DFT results

PET-OMat-S (machine-learned potential) predicts that NaCoF4 (space group Cmmm) has a G_Hill of 24.52 GPa, a Hill-averaged Young's modulus of 63.16 GPa, an isotropic Poisson ratio (VRH) of 0.288, a longitudinal wave velocity of the polycrystalline aggregate of 4.977 km s⁻¹, a transverse acoustic velocity vT in polycrystalline form of 2.716 km s⁻¹ and a Debye temperature from elastic constants of 382.1 K.
MACE-MPA-0+D3(BJ) (machine-learned potential) predicts that Hg2Al3InTe8 (space group C2) has a G_Hill of 16.14 GPa, a Hill-averaged Young's modulus of 41.74 GPa, an ω_max(Γ) of the simulation cell of 316.0 cm⁻¹ and an E_mix (ref. HgAl₂Te₄ and HgIn₂Te₄, both I4̄) of 2.826 meV atom⁻¹.
GFN1-xTB (tight binding) gives SnSi₂Ge₃ (space group Cmc2₁) a G_Hill of 33.55 GPa, a Hill-averaged Young's modulus of 87.70 GPa, an ω_max(Γ) of the simulation cell of 352.6 cm⁻¹, an E_mix (ref. SiGe and SnGe, both P63mc) of -45.87 meV atom⁻¹, an isotropic Poisson ratio (VRH) of 0.307 and an empirically estimated Vickers hardness of 5.066 GPa.
optB88-vdW gives ZB indium arsenide (remark: doubtful) a G_Hill of 17.12 GPa, a Hill-averaged Young's modulus of 45.90 GPa, a second-order elastic constant C11 of 63.97 GPa, a second-order elastic constant C12 of 40.08 GPa, a second-order elastic constant C44 of 21.78 GPa and an isotropic Poisson ratio (VRH) of 0.341. When it is measured, the shear modulus is 29.5 GPa (isotropic average of measured elastic constants), the Young's modulus is 74 GPa, the C11 is 83.3 GPa, the C12 is 45.26 GPa (zincblende, 298 K, n-type, ultrasound), the C44 is 39.6 GPa (single crystal, 300 K) and the Poisson's ratio is 0.28 (polycrystal).
PET-OMAD-S (machine-learned potential) predicts that NbScC₂ (space group R3̄m) has a G_Hill of 154.6 GPa, a Hill-averaged Young's modulus of 373.8 GPa, a second-order elastic constant C11 of 423.1 GPa, a second-order elastic constant C12 of 106.5 GPa, a second-order elastic constant C13 of 119.2 GPa and a second-order elastic constant C33 of 389.6 GPa.
DFT (LDA) predicts that CdMgTe₂ (space group I4̄2d) has a G_Hill of 13.16 GPa, a Hill-averaged Young's modulus of 35.84 GPa, a second-order elastic constant C11 of 53.72 GPa, a second-order elastic constant C12 of 37.55 GPa, a second-order elastic constant C13 of 37.86 GPa and a second-order elastic constant C33 of 54.37 GPa.
DFT-PBE predicts that Nb₃TaO₁₀ (space group Pm) has a G_Hill of 20.83 GPa, a Hill-averaged Young's modulus of 47.16 GPa and an E_mix (ref. Ta₂O₅ and Nb₂O₅, both Pbam) of 0.767 meV atom⁻¹.
DFT-PBEsol predicts that Mg₃SiGe₂N₆ (space group P31m) has a G_Hill of 75.18 GPa, a Hill-averaged Young's modulus of 192.3 GPa, an ω_max(Γ) of the simulation cell of 991.7 cm⁻¹ and an E_mix (ref. MgGeN₂ and MgSiN₂, both P3m1) of -6.105 meV atom⁻¹.
DFT (LDA) gives CdMgGe₂As₄ (space group I4̄) a G_Hill of 27.04 GPa, a Hill-averaged Young's modulus of 70.80 GPa, an ω_max(Γ) of the simulation cell of 302.4 cm⁻¹, an E_mix (ref. CdGeAs₂ and MgGeAs₂, both I4̄2d) of -0.772 meV atom⁻¹, an isotropic Poisson ratio (VRH) of 0.309 and a longitudinal wave velocity of the polycrystalline aggregate of 4.464 km s⁻¹.
PET-OMat-S (machine-learned potential) predicts that TaAgCu₂Se₄ (space group P4̄2m) has a G_Hill of 15.92 GPa, a Hill-averaged Young's modulus of 40.52 GPa and an ω_max(Γ) of the simulation cell of 259.5 cm⁻¹.
MACE-MPA-0 (machine-learned potential) gives SnSi₇GeC₇ (space group R3m) a G_Hill of 82.56 GPa, a Hill-averaged Young's modulus of 210.6 GPa, an ω_max(Γ) of the simulation cell of 699.6 cm⁻¹, an E_mix (ref. SnSi₇Ge₈ and SnSi₇C₈, both I4̄m2) of 250.4 meV atom⁻¹, an isotropic Poisson ratio (VRH) of 0.275 and an empirically estimated Vickers hardness of 12.47 GPa.
DFT-PBE predicts that Te₅Se (space group P2) has a G_Hill of 12.74 GPa, a Hill-averaged Young's modulus of 31.30 GPa, an isotropic Poisson ratio (VRH) of 0.229, a longitudinal wave velocity of the polycrystalline aggregate of 2.490 km s⁻¹ and a transverse acoustic velocity vT in polycrystalline form of 1.476 km s⁻¹.